Calculated properties

LDA run on MgSnGe2O4 (space group I4mm) finished: volume = 14.8 Å^3/atom
LDA run on BN (space group P-6m2), +2% biaxial strain in the (0001) plane finished: volume = 9.1 Å^3/atom [expt.: unstrained BN (F-43m): volume = 5.91 Å³/atom (diffraction)]
PBEsol run on KAgBr2 (space group P-3m1), +1.5% biaxial strain in the (0001) plane finished: volume = 28.6 Å^3/atom
MACE-MPA-0 (machine-learned potential) run on ordered In0.2Ga0.2Al0.6N (space group R3m), +1% biaxial strain in the (0001) plane finished: volume = 12.0 Å^3/atom
revTPSS run on BeSe (space group P4_2/mnm) finished: volume = 18.1 Å^3/atom
PBE run on Ca2ScTaO6 (space group Amm2) finished: volume = 13.5 Å^3/atom
PET-OMat-S (machine-learned potential) run on YCo2Pb2 (space group I4/mmm) finished: volume = 21.3 Å^3/atom
r2SCAN run on BiOBr (space group Pnma), +1.5% biaxial strain in the (001) plane finished: volume = 22.9 Å^3/atom [expt.: unstrained BiOBr (P4/nmm): volume = 20.64 Å³/atom (diffraction)]
PBEsol run on rock-salt ScN finished: volume = 11.1 Å^3/atom [expt.: volume = 10.94 Å³/atom (diffraction)]
PET-MAD-S 1.6+D3(BJ) (machine-learned potential) run on AlGa2N3 (space group P3m1) finished: volume = 11.0 Å^3/atom
CHGNet 0.3.0 (machine-learned potential) run on HfSn3O8 (space group P2/m) finished: volume = 12.6 Å^3/atom
PET-OMat-S (machine-learned potential) run on InN (space group F-43m) finished: volume = 16.1 Å^3/atom [expt.: InN (P63mc): volume = 15.39 Å³/atom (diffraction)]
CHGNet 0.3.0 (machine-learned potential) run on PtNiAl2 (space group P4/mmm) finished: volume = 13.4 Å^3/atom
PBEsol run on HfCo5NiGe6 (space group Cmm2) finished: volume = 12.8 Å^3/atom
SevenNet-l3i5+D3(BJ) (machine-learned potential) run on ordered Zr0.5Ti0.5I4 (space group C2), -0.5% biaxial strain in the (100) plane finished: volume = 37.2 Å^3/atom
r2SCAN run on NaAuC2N2 (space group R-3), +0.5% biaxial strain in the (0001) plane finished: volume = 17.3 Å^3/atom
rev-vdW-DF2 run on CsCl-type NbRu finished: volume = 15.7 Å^3/atom [expt.: volume = 16.14 Å³/atom (diffraction)]
PBE run on Cu2NiTi3S8 (space group R-3m), +0.8% biaxial strain in the (0001) plane finished: volume = 17.8 Å^3/atom
PBE run on LiPd2Sb (space group Fm-3m) finished: volume = 16.1 Å^3/atom
PBE+D3(BJ) run on Ga2PAs (space group P-4m2) finished: volume = 21.7 Å^3/atom
PET-MAD-S 1.6 (machine-learned potential) run on ordered Ge0.25Si0.75O2 (space group C2/m), +3% biaxial strain in the (100) plane finished: volume = 8.4 Å^3/atom
PBEsol run on ordered Hf0.25Ti0.25Zr0.5O2 (space group P-1) finished: volume = 12.0 Å^3/atom
PBE run on Sc2Mn2Os3B4 (space group Pbam) finished: volume = 11.2 Å^3/atom
PET-OMat-S (machine-learned potential) run on Cu2O (space group Pn-3m) finished: volume = 13.1 Å^3/atom [expt.: volume = 12.97 Å³/atom (diffraction)]